Computed values

* bcc mercury(0 0 1) surface, film thickness 3.8 Å: r2SCAN+D3(BJ) (remark: doubtful: it includes the strain energy of another functional's geometry) surface energy 0.33 J/m²
* PbSnSTe (R3m), neutral Te vacancy, 28-atom cell: r²SCAN (remark: doubtful) total magnetic moment per cell 0.190 μ_B, largest local spin magnetic moment μ_spin 0.008 μ_B
* CdPSe3 (R-3), sheet, 2 layers: rev-vdW-DF2 VBM depth below vacuum 5.84 eV
* AlB5O (C2/m, monoclinic): SCAN hole effective mass mh* harmonically averaged over directions 0.361 mₑ
* K3Mg2CdF9 (P-3m1, trigonal): r²SCAN enthalpy of mixing ΔH_mix from the Pm-3m end members KMgF3 and KCdF3 0.666 meV atom⁻¹
* CoCu2S4 (Imma, orthorhombic): r²SCAN electronic density of states near the Fermi level (within about 0.4 eV) 0.607 states/eV per atom, enthalpy of mixing ΔH_mix from the Fd-3m end members Co3S4 and Cu3S4 -85.97 meV atom⁻¹
* ordered Hf0.25Zr0.75N (R-3m, rhombohedral), Sn_{Zr} (site 2 of 2), 1 out of 12: GGA-PBEsol substitution energy E_sub 6.52 eV
* BaSr4O5 (Immm): GGA-PBEsol (remark: doubtful) hole effective mass mh* harmonically averaged over directions 0.879 mₑ
* Ti3MoN2(0 1 0) surface (Imm2, orthorhombic), film thickness 8.4 Å: PET-OMat-S (machine-learned potential) surface energy 1.80 J/m²
* alpha-quartz silica(0001) surface, film thickness 9.2 Å: r2SCAN+rVV10 calculated minimum direct band gap 4.080 eV [observed: bulk SiO2 (P42/mnm): optical gap = 8.75 eV (single crystal, 290 K, optical absorption threshold)]
* beta1-Cu3Al (Fm-3m), neutral Cu vacancy (next to 4 Al and 4 Cu), 32-atom cell: GGA-PBE electronic density of states near the Fermi level (within about 0.4 eV) 0.290 states/eV per atom
* ordered FeGe0.5Si0.5(1 0 0) surface (P21, monoclinic), film thickness 4.6 Å: GGA-PBE surface energy 1.46 J/m²
* MgZnSiO4 (Imma), neutral Si vacancy, 28-atom cell: rVV10 (remark: doubtful: the run may have ended in a false, metastable or unconverged electronic or spin state) total magnetic moment per cell 1.965 μ_B, largest local spin magnetic moment μ_spin 0.285 μ_B
* Hf2ZrC3 (P-3m1), (10-10) surface, 5.7 Å film: GGA-PBE electronic density of states near the Fermi level (within about 0.2 eV) 0.669 states/eV per atom
* cotunnite-type calcium fluoride, O_{i}⁰, 24-atom supercell: GGA-PBEsol largest displacement of a host atom 0.807 Å
* Ge4Si (C2/m), (100) surface, 5.8 Å film, hydrogen-capped: HSE06@PBE VBM depth below vacuum 5.40 eV
* ordered Ga0.875Al0.125Sb0.375As0.625 (Pm, monoclinic): PET-MAD-S 1.6 (machine-learned potential) formation energy from the elements -0.36 eV per atom
* orthorhombic rhodium germanide(1 0 0) surface, film thickness 8.5 Å: GGA-PBEsol surface energy 2.25 J/m²
* ordered CdSe0.75S0.25 (Pm-3m, cubic): GGA-PBE electronic density of states near the Fermi level (within about 0.4 eV) 0.148 states/eV per atom
* ordered AlP0.5As0.5 (P-4m2, tetragonal), Al_{P}⁰, relative to the pure elements, supercell of 32 atoms: PET-OMat-S (machine-learned potential) E_form 3.86 eV
* ScYSi2O7 (C2): GGA-PBE (remark: doubtful) hole effective mass mh* harmonically averaged over directions 2.498 mₑ
* D022 vanadium trialuminide (I4/mmm, tetragonal): GGA-PBEsol a-axis length 3.746 Å, cell parameter along the c axis 8.260 Å, crystallographic density Dx 3.779 g/cm3, average distance from each atom to its closest neighbor 2.649 Å, minimum nearest-neighbour distance 2.649 Å [observed: a = 3.78, c = 8.321 Å (diffraction)]
* α-copper indium diselenide: r2SCAN+rVV10 volume per atom 24.2 Å³ per atom [observed: volume = 24.24 Å³/atom (diffraction)]
* ordered Ge0.5Si0.5CrSe3, In_{Si} in a sheet, 1 out of 4: LDA total magnetic moment per cell 23 μ_B, largest local spin magnetic moment μ_spin 3.350 μ_B
* yttrium monochloride (YCl) (R-3m, rhombohedral), 2D slab, number of layers: 1: LDA cleavage energy 0.19 J/m²
* In3AlGa2P5As (P1, triclinic): PET-OMAD-S (machine-learned potential) G_VRH 33.93 GPa, E_Hill 87.47 GPa, largest normal-mode wavenumber at the simulation cell's Brillouin-zone center 423.9 cm⁻¹, enthalpy of mixing ΔH_mix from the Cm end members In3Ga3P5As and In3Al3P5As 0.945 meV atom⁻¹, Voigt-Reuss-Hill Poisson ratio ν_VRH 0.289, empirical Vickers hardness estimate 5.124 GPa
* YSc2N3(0 0 1) surface (Immm, orthorhombic), film thickness 14.7 Å: GGA-PBEsol surface energy 3.06 J/m²
* BaGa2As2(0 1 0) surface (P21/c, monoclinic), film thickness 4.9 Å: BLYP+D3 calculated minimum direct band gap 0.658 eV
* ordered LiTa0.5Nb0.5O3 (R3, rhombohedral): RPBE (remark: doubtful: it includes the strain energy of another functional's geometry) formation energy from the elements -2.48 eV per atom
* TaVRu2 (P4/mmm), (110) surface, 8.3 Å film: GGA-PBEsol electronic density of states near the Fermi level (within about 0.2 eV) 1.091 states/eV per atom
* Ti3V2Si3 (P63/mcm, hexagonal): optB88-vdW formation energy from the elements -0.66 eV per atom
* ZrSnS4 (P2/m, monoclinic), 2D slab, number of layers: 1: optB88-vdW (remark: doubtful: the gap is so narrow that the bands may be crossed or inverted) calculated Eg 0.13 eV